With HSE, we obtain for Zn4SeS2Te (Cm) a mean separation ⟨d⟩ between zinc and its 4 closest neighbors of 2.464 Å. With GGA-PBEsol, we obtain for CuAlGaS3Br (Cm) (+1.5% shear strain between [001] and [010]) a frequency of the lowest Γ-point optical mode (negative values denote imaginary frequencies) of 50.71 cm^-1. With r2SCANh, we obtain for CaMgSeS (Amm2) (under uniaxial strain of -2.4% in the [010] direction) a calculated electronic band gap of 3.8 eV. With PET-OMAD-S (machine-learned potential), we obtain for w-BAs a mean atomic volume of 14 Å³ per atom. When BAs (F-43m) is measured, the volume is 13.63 Å³/atom (diffraction). Calculations on MgBiO3 (R-3) ((10-10)-plane biaxial strain: +2%, cell clamped out of plane) with MACE-MPA-0 (machine-learned potential) (remark: without LO-TO splitting) yield a top zone-centre optical mode of 488 cm^-1. Calculations on CsRbCdZnF6 (F-43m) with CAM-B3LYP yield a mean atomic volume of 16 Å³ per atom. With HSE, we obtain for Zn4S3Se (Pmm2) a mean atomic volume of 21 Å³ per atom. With GGA-PBEsol, we obtain for Mg2ScPd2 (C2/m) (under uniaxial strain of +1.6% in the [001] direction) a mean atomic volume of 17 Å³ per atom. Calculations on H2InCl5 (P1) (same cell size and shape as H2GaCl5) with DD-r2SCANH yield a calculated lowest direct bandgap of 6.800 eV. Calculations on Ag3Mg2BiO6 (C2/m) (same cell size and shape as Na3Mg2BiO6) with GGA-PBEsol yield an electronic density of states near the Fermi level (within about 0.4 eV) of 0.234 states/eV per atom. Calculations on Sc3IrRuTl (I4/mmm) with DFT-LDA yield an electronic density of states near the Fermi level (within about 0.4 eV) of 0.390 states/eV per atom. With PET-OMat-S (machine-learned potential), we obtain for BaAlNiGe2 (F222) (remark: doubtful: it relaxed to a cell whose proportions differ from the given one's by over 8%) a mean atomic volume of 21 Å³ per atom. With HSE12s, we obtain for Sr2RuAlO6 (Fm-3m) ((001)-plane biaxial strain: +1.5%, cell clamped out of plane) (remark: not the ground state; without LO-TO splitting) a top zone-centre optical mode of 834 cm^-1. Calculations on SiGeO4 (I41/a) with HSE06+D3(BJ) (remark: without LO-TO splitting) yield a top zone-centre optical mode of 916 cm^-1. With G0W0+BSE, we obtain for BP (R-3m) a refractive index n at 589 nm with electron-hole interaction of 3.203. Experiment gives BP (F-43m) a refractive index of 3.1 (at 589 nm). With r²SCAN, we obtain for CdMg2S2Se (R3m) (at 8 GPa) a frequency of the lowest Γ-point optical mode (negative values denote imaginary frequencies) of 27.32 cm^-1. With GGA-PBEsol, we obtain for MgSnSe2 (P3m1) a mean atomic volume of 27 Å³ per atom. Calculations on FrRuCl4F2 (P-1) with DFT-LDA (remark: not the ground state) yield a total magnetic moment per atom of 0.4 μ_B/atom. With GGA-PBEsol, we obtain for CaIn2O4 (Fd-3m) an ε(0) of 10. With GGA-PBEsol, we obtain for RbAgSe (P4/nmm) an electron effective mass m* of 0.11 m₀. With GGA-PBEsol, we obtain for Y3GaO6 (Cmc21) (at 4 GPa) a mean atomic volume of 13 Å³ per atom. Calculations on Be2SSe (P-4m2) (under uniaxial strain of +1.6% in the [110] direction) with WC yield a calculated electronic band gap of 2.4 eV. Calculations on Sc2PBi (P63/mmc) (at 2 GPa) with GGA-PBEsol yield a mean atomic volume of 21 Å³ per atom. With r²SCAN, we obtain for MgZnTe2 (R3m) ((0001) biaxial strain, ε = -0.75%) an E(ε) − E(0) of 0.929 meV atom⁻¹ and a mean in-plane stress σ_∥ (positive = tensile) of -0.624 GPa. Calculations on AgCd2GaTe4 (Pmn21) with HSE yield a calculated electronic band gap of 1.4 eV. Calculations on Cd2PtAg (P4/mmm) with PET-MAD-S 1.6 (machine-learned potential) (remark: without LO-TO splitting) yield a top zone-centre optical mode of 156 cm^-1. With GGA-PBEsol, we obtain for Pb4Cd2Se5Te (P-3m1) (+0.75% biaxial strain in the (0001) plane) (remark: without LO-TO splitting) a top zone-centre optical mode of 150 cm^-1. Calculations on CaV2O6 (C2/m) with HSE yield a calculated electronic band gap of 4.4 eV. With optB88-vdW, we obtain for SrCa3Ag6Ga2 (R3m) a formation enthalpy of -0.4 eV per atom. Calculations on Zn3Ga3SbAs2S3 (Cm) with r2SCAN+D3(BJ)-ATM yield a calculated electronic band gap of 1.1 eV. With r²SCAN, we obtain for KRb3Sr4Bi4 (I4mm) (+3.6% biaxial strain in the (001) plane, other dimensions held) a frequency of the lowest Γ-point optical mode (negative values denote imaginary frequencies) of 12.72 cm^-1. With GGA-PBEsol, we obtain for CuAu-ordered GaAlN2 (at 8 GPa) (remark: without LO-TO splitting) a top zone-centre optical mode of 719 cm^-1.